SevenNet-l3i5 (machine-learned potential) gives trigonal Ta2Ru3C2N3 [P3m1, trigonal] a lowest optical phonon frequency at Γ (imaginary shown as negative) of -86.35 cm⁻¹.
HSE gives Hf2MoN [Immm] a formation energy per atom of -0.63 eV per atom.
HISS predicts that tetragonal HfRh2Ga [I4/mmm, tetragonal] has a calculated band gap of 0.00 eV.
MVS gives orthorhombic MgZn2S2Te [Imm2, orthorhombic] a calculated band gap of 2.24 eV.
r²SCAN+D3(BJ)-ATM gives tetragonal SrLa2S2H4 [I4/mmm, tetragonal] a static dielectric constant κ of 14.1.
TM predicts that tetragonal GaAl6BN8 [P-4m2, tetragonal] has a volume of 9.9 A^3/atom.
optB86b-vdW predicts that hexagonal Sn2Te [P6_3/mmc, hexagonal] has a calculated band gap of 0.00 eV.
GGA-PBEsol predicts that ZrTiNi [P4/nmm] has a volume of 16.0 A^3/atom.
PET-MAD-S 1.6 (machine-learned potential) predicts that trigonal W3Mo3Al2C4 [P3m1, trigonal] has a volume of 12.4 A^3/atom.
HSE predicts that monoclinic KBr2 [C2/m, monoclinic] ((100) in-plane biaxial strain of +4.5%, no out-of-plane cell relaxation) has a lowest optical phonon frequency at Γ (imaginary shown as negative) of 23.87 cm⁻¹.
GGA-PBEsol gives monoclinic Sr2Hf3O8 [C2/m, monoclinic] a formation energy per atom of -3.40 eV per atom.
AM05 predicts that monoclinic CdSc2In [C2/m, monoclinic] has a DOS within ~0.4 eV of EF of 0.802 states/eV per atom.
DFT-LDA predicts that tetragonal TiNb2Rh3 [P4/mmm, tetragonal] has a DOS within ~0.2 eV of EF of 0.765 states/eV per atom.
In experiments on LaNbO4 (C2/c), the highest zone-centre phonon is 803 cm⁻¹ (at room temperature, by Raman spectroscopy, on a polycrystal). GGA-PBEsol gives cubic lanthanum orthoniobate [F-43m, cubic] (remark: without LO-TO splitting) an ω_max(Γ) of 920 cm⁻¹.
HSE gives cubic TiRuRhIn [F-43m, cubic] a DOS within ~0.2 eV of EF of 0.062 states/eV per atom.
r²SCAN gives Ta2CrCo [I4/mmm] a volume of 14.5 A^3/atom.